DFT results

Formula  Space group  System  Functional  Remark  Result  measured
Ti3Ni4Ga2  R-3m  -  r²SCAN  -  enthalpy of formation -0.43 eV per atom  -
Sc3RuC4 (scandium ruthenium carbide)  Immm  -  r²SCAN  -  shear modulus 120 GPa; Young modulus 299 GPa  -
Na2BiO3 (sodium bismuth oxide)  C2/c  -  r²SCAN  -  shear modulus 49 GPa; Young modulus 122 GPa  -
Zr2Ni6Cu  C2/m  (26-1) surface, no spin  r²SCAN  -  specific surface energy 2.33 J/m²  -
Co2AlSi2 (cobalt aluminum silicide)  P-3m1  -  LDA  -  magnetization M 0.00 Bohr magnetons per atom  -
ZrMnP (zirconium manganese phosphide)  Pnma  -  r²SCAN  -  Wulff shape elongation 1.03; Wulff shape flatness 1.02; surface area fraction of the dominant form on the equilibrium crystal shape 32 %; average surface energy γ_avg of the Wulff particle 1.828 J/m²; formation energy of a 5 nm nanoparticle -0.882 eV per atom; degree of sphericity of the equilibrium crystal habit 0.95  -
intermetallic Hf3Pd3Al2  Cmcm  (023) face  r²SCAN  -  specific surface energy 1.78 J/m²  -
intermetallic YCd3  Cmcm  -  GGA-PBEsol  -  average volume per atom 22.5 Å^3/atom  volume 23.13 Å³/atom (diffraction)
BaRhAl4  Pmma  -  r²SCAN  -  enthalpy of formation -0.58 eV per atom  -
CaNi4O8 (calcium nickel oxide)  R-3m  -  r2SCAN+U  -  density 4.32 g cm⁻³; ΔE vs. competing phases 24 meV/atom  -
TaRu3  P-6m2  interstitial P  r²SCAN  with the framework broken  P binding energy (one added atom) 0.10 eV  -
intermetallic Y2Rh2In  Immm  (013) face  r²SCAN  -  workfunction 3.46 eV  -
HfPtZn2  Fm-3m  -  r²SCAN  -  magnetization M 0.00 Bohr magnetons per atom  -
MnCo8  I4/mmm  face: (0 0 1)  r²SCAN  -  average surface energy γ_avg of the Wulff particle 2.44 J/m²; surface area fraction of the dominant form on the equilibrium crystal shape 33 %; Wulff shape flatness 1; Wulff shape elongation 1.012; degree of sphericity of the equilibrium crystal habit 0.96; formation energy of a 5 nm nanoparticle 0.205 eV per atom  -
Nb3SbTe3  P6_3/m  -  r2SCAN+rVV10  -  density 7.25 g cm⁻³; ΔE vs. competing phases 8 meV/atom; atomisation energy per atom 4.88 eV per atom; N(EF) 0.32 per eV per atom  -
HfCoAs (hafnium cobalt arsenide)  P4/nmm  -  r²SCAN  -  calculated bandgap energy 0.00 eV  -